Computed values

## Ba₂P (space group No. 227)
PBEsol results
volume: 47 Å³ per atom

## Cu3Au-type MnNi₃
PBEsol results
volume: 11 Å³ per atom
lab value: volume 11.60 Å³/atom (diffraction)